Calculated properties

Crystal & Space group & Case & Method & Result & experiment \\
\hline
AlB3P2Sb2 & Cmm2 & - & optPBE-vdW & N(E) within ~0.2 eV of E$_F$ 0.023 states/eV per atom & - \\
V$_2$RbCsN$_4$ & F$\bar{4}$3m, #216 & - & RPA@r2SCAN & formation energy from the elements -0.70 eV atom⁻¹ & - \\
Al$_2$RhLi & Fm$\bar{3}$m, #225 & - & HISS & average volume per atom 13.3 Å^3/atom & volume 13.35 Å³/atom (diffraction) \\
InYRbCsO$_4$ & P2/m, #10 & - & GGA-PBEsol & static dielectric constant 15.9 & - \\
As2SSe2 & R-3m & - & r2SCAN+D3(BJ) & m$_e$* 0.15 m_0 & - \\
ordered In$_{0.25}$Al$_{0.75}$Se & P6$_3$mc, #186 & at p = 4.5 GPa & CHGNet 0.3.0+D3(BJ) (machine-learned potential) & wavenumber of the lowest-lying optical phonon at the Brillouin zone centre (negative if imaginary) -35.95 cm⁻¹ & - \\
GaAuS$_2$ & R$\bar{3}$m, #166 & - & GGA-PBEsol & formation energy from the elements -0.41 eV atom⁻¹ & - \\
cubic antiperovskite Sr$_3$GeO & Pm$\bar{3}$m, #221 & - & SevenNet-l3i5 (machine-learned potential) & wavenumber of the lowest-lying optical phonon at the Brillouin zone centre (negative if imaginary) 50.16 cm⁻¹ & - \\